Computed values

crystal, space group, case, functional, remark, result, experiment
Ru2ThGe2, "I4/mmm, tetragonal", -, PBEsol+SOC, -, DOS within ~0.2 eV of EF 0.496 states/eV per atom, -
ordered Zr0.5Ti0.5, "Pm-3m, cubic", -, rSCAN, -, DOS within ~0.2 eV of EF 2.113 states/eV per atom; average Fermi velocity 3.133 10⁵ m/s, -
Ga5P4As, I-4, -, DFT-r2SCAN, -, Voigt–Reuss–Hill shear modulus 55.81 GPa; polycrystalline Young's modulus (Hill) 137.2 GPa; C11 148.3 GPa; C12 47.10 GPa; C13 58.28 GPa, -
ScGe2SbS5, -, "ultrathin sheet, uniaxially strained by +1% along a shortest lattice vector", DFT-HSE06, -, theoretical band gap 1.19 eV, -
wurtzite AlSb, P63mc, -, DFT-HSE06, -, theoretical minimum vertical band gap 1.559 eV, "AlSb (F-43m): smallest direct gap 2.22 eV (single crystal, 300 K, p-type, electroreflectance)"
In3GaO6, R32, +1.5% biaxial strain in the (10-10) plane, DFT-PBEsol, -, theoretical band gap 1.18 eV, -
BiSrSe2F, -, "ultrathin sheet, at the lattice parameters of SrBiS2F", LAK, -, harmonic average of the effective mass of holes over crystal directions 0.149 m_e, -
WNbS3Te, "P3m1, trigonal", "(0001) biaxial strain, ε = -2%", PBE+D3(BJ), -, DOS within ~0.2 eV of EF 0.429 states/eV per atom; mean in-plane stress σ∥ (positive = tensile) -3.821 GPa, -
cubic spinel In2CdO4, -, -, DFT (LDA), -, theoretical minimum vertical band gap 0.909 eV, -
alpha-Pd3Mg, "I4/mmm, tetragonal", -, WC, -, theoretical band gap 0.00 eV, -
LiBSe2, Cm, at 10 GPa, DFT-PBE, -, volume 15.9 Å3/atom, -
Cu2AgNi, "P2_1/m, monoclinic", "(010) in-plane biaxial strain of -3%, no out-of-plane cell relaxation", PET-MAD-S 1.6 (machine-learned potential), -, strain energy per atom 26.20 meV per atom; mean in-plane stress σ∥ (positive = tensile) -11.81 GPa, -
EuGe2-type CaSi2, -, -, WC, without LO-TO splitting, highest phonon wavenumber at q = 0 (without LO–TO splitting) 433 cm-1, "CaSi2 (layered Zintl phase, R-3m): highest zone-centre phonon 415 cm⁻¹ (powder, Raman spectroscopy)"
ZnCs3Br5, "I4/mcm, tetragonal", "(001) in-plane biaxial strain of -4.5%, no out-of-plane cell relaxation", DFT-r2SCAN, -, mean nearest-neighbour distance 2.919 angstrom; minimum first-shell coordination distance d_min of Br 2.397 angstrom; first-shell Br bond distance (max.) 3.807 angstrom, -
PdTiSi2, "Pmn2_1, orthorhombic", "+3% strain along the [100] axis, no transverse cell relaxation", DFT-PBEsol, -, DOS within ~0.2 eV of EF 0.471 states/eV per atom, -
Ni2CoSi6, "Immm, orthorhombic", -, DFT-PBEsol, -, DOS within ~0.2 eV of EF 0.148 states/eV per atom, -
InAl3P2As2, Pmm2, -, mBJ, -, harmonic average of the effective mass of holes over crystal directions 0.350 m_e, -
δ-NbH2, -, -, DFT-PBE, -, volume 7.9 Å3/atom, volume 7.92 Å³/atom (diffraction)
WC-type HfS, "P-6m2, hexagonal", -, DFT-r2SCAN, -, lowest Γ-point phonon frequency excluding acoustic modes (imaginary reported as negative) 301.6 cm-1, -
α-Zr, -, -, CHGNet 0.3.0 (machine-learned potential), -, θD from elastic constants 142.0 K, Debye temperature 291 K (low-temperature value)
ordered NiGe0.5Si0.5, "Pmn2_1, orthorhombic", "(010) biaxial strain, ε = +2%", DFT-PBE, -, volume 13.3 Å3/atom, -
Rb2SbNbO6, "Fm-3m, cubic", -, rSCAN, doubtful, harmonic average of the effective mass of holes over crystal directions 1.366 m_e, -
NiMg2Sr2F10, "C2/m, monoclinic", -, DFT-r2SCAN, -, net magnetic moment μ 0.13 μ_B/atom, -
SnGeSi2O8, Pm, "+2% biaxial strain in the (001) plane, other dimensions held", MACE-MPA-0 (machine-learned potential), -, strain energy per atom 12.52 meV per atom; mean in-plane stress σ∥ (positive = tensile) 10.10 GPa, -